First-principles data

Crystal & Space group & Case & lab value & Method & Remark & Result \\
\hline
B3 BeSe & - & - & - & r²SCAN & - & energy of formation -0.94 eV/atom \\
zavaritskite (BiOF) & P4/nmm & - & volume 14.66 Å³/atom (diffraction) & r²SCAN & - & volume 14.5 Å³/atom \\
hexagonal Zn$_3$Ag$_2$Ba & P6/mmm & (11$\bar{2}$0) surface plane & - & r²SCAN & - & work function 3.25 eV \\
La2YCo & Pnma & - & - & r²SCAN & - & density 6.11 g/cm³; energy above competing phases 68 meV/atom; cohesive energy 4.17 eV/atom; states at Fermi level 0.95 per eV per atom \\
monoclinic CdCu$_2$SiSe$_2$S$_2$ & C2 & - & - & r²SCAN & - & lattice thermal conductivity in its best direction at 300 K by the Boltzmann equation in r2SCAN 3.54 W/(m K) \\
monoclinic In$_2$SrAs$_2$ & P2/m & - & - & HSE & - & calculated least direct gap 0.82 eV \\
Zn3GaAlO6 & R3m & - & - & r²SCAN & - & lattice thermal conductivity along a at 300 K by the Boltzmann equation in r2SCAN 15.91 W/(m K); lattice thermal conductivity along b at 300 K by the Boltzmann equation in r2SCAN 15.91 W/(m K); lattice thermal conductivity along c at 300 K by the Boltzmann equation in r2SCAN 10.15 W/(m K); free path beyond which half of the heat is carried at 300 K by the Boltzmann equation in r2SCAN 37.5 nm; mean lattice thermal conductivity with one isotope of each element at 300 K by the Boltzmann equation in r2SCAN 14.46 W/(m K); share of the heat-carrying phonons' scattering that is by four-phonon collisions at 300 K by the Boltzmann equation in r2SCAN 6.7 % \\
delafossite InAgO$_2$ & - & - & highest zone-centre phonon 614 cm⁻¹ (3-layer polytype, powder, Raman) & r2SCANh & without LO-TO splitting & top optical phonon 624 cm-1 \\
monoclinic Sr$_5$As$_2$P$_6$ & C2/m & temperature: 600, bands: hse06, carriers: holes, doping: 19 & - & AMSET without the carriers' screening of phonons (r2SCAN's bands fitted to HSE06's, with spin-orbit coupling) & - & mobility of holes at 600 K by AMSET 5 cm²/(V s); mobility of holes at 600 K by AMSET along the second-best axis 5 cm²/(V s); share of polar phonons in the pure crystal's scattering of holes at 600 K 95 %; rate at which polar phonons scatter holes in the pure crystal at 600 K 251.6 per ps; mobility with 10¹⁹ holes per cm³ at 600 K by AMSET 5 cm²/(V s); conductivity with 10¹⁹ holes per cm³ at 600 K by AMSET 7 S/cm \\
Fe2P3O10 & P21/m & - & - & r2SCAN+U & without LO-TO splitting & top optical phonon 1187 cm-1 \\
NiWO4 & P2/c & - & - & HSE06, on the structure from r2SCAN & - & electronic permittivity 5.02 \\
tetragonal BeZnSi$_2$N$_4$ & I$\bar{4}$ & - & - & r²SCAN & - & density 4.18 g/cm³; energy above competing phases 51 meV/atom; cohesive energy 5.35 eV/atom \\
monoclinic BiCa$_4$Br$_5$ & C2/m & - & - & HSE & - & energy of formation -1.91 eV/atom \\
HfTi2N2 & Immm & - & - & r2SCAN+rVV10, for the best-conducting or the mean polarisation & above a zero of ε1 at 1.23 eV that is too damped to count & energy of the lowest plasmon for the best-conducting or the mean polarisation 15.15 eV \\
tetragonal Co$_2$TaB$_2$ & I4/mmm & - & - & PBEsol, harmonic & - & lowest optical phonon at Γ (negative if imaginary) by PBEsol 161 cm⁻¹; highest phonon at Γ without the LO shift by PBEsol 674 cm⁻¹; lowest phonon among the waves that double the cell (negative if imaginary) by PBEsol 105 cm⁻¹; most imaginary phonon (negative, or 0 if there is none) by PBEsol 0 cm⁻¹; top of the phonon spectrum by PBEsol 678 cm⁻¹; mean phonon frequency by PBEsol 359 cm⁻¹ \\
monoclinic CaBa$_2$Ge$_2$N$_2$ & P2$_1$/m & (30$\bar{1}$) surface plane & - & r²SCAN & - & surface energy 0.67 J/m2 \\
Ag2BeGeS4 & I-4 & - & - & r2SCAN+rVV10 & - & energy of formation -0.53 eV/atom \\
tetragonal PdNa$_2$H$_2$ & I4/mmm & - & - & r²SCAN & - & shear modulus 20 GPa; Young's modulus 49 GPa \\
CaSnSiO5 & C2/c & - & - & r2SCANh & - & energy of formation -2.77 eV/atom \\
C5N4 & I-4 & - & - & r²SCAN & - & density 3.59 g/cm³; energy above competing phases 418 meV/atom; cohesive energy 5.95 eV/atom \\
Zn3CoFe8O16 & R3m & - & - & r2SCAN+U & - & largest atomic moment 4.00 μB; magnetisation 0.00 T; lead of parallel spins over the best other order -74 meV per magnetic atom \\
Ga2Ti2O7 & P-1 & - & - & r2SCAN, at 300 K with vibrations & - & volume at 300 K with vibrations by r2SCAN 10.27 Å³ per atom \\
kesterite ZnCu$_2$GeTe$_4$ & - & - & thermal conductivity 3.8 W/(m K) (295 K, less the electrons' part, lattice part) & Boltzmann equation in r2SCAN+rVV10 & without scattering by electrons & ratio of the best direction's lattice thermal conductivity to the worst's at 300 K by the Boltzmann equation in r2SCAN 1.07; lattice thermal conductivity in its worst direction at 300 K by the Boltzmann equation in r2SCAN 9.98 W/(m K); mean lattice thermal conductivity at 300 K by the Boltzmann equation in r2SCAN 10.43 W/(m K) \\
In2Ga3As3S3 & Pmm2 & - & - & r²SCAN & - & energy of formation -0.57 eV/atom \\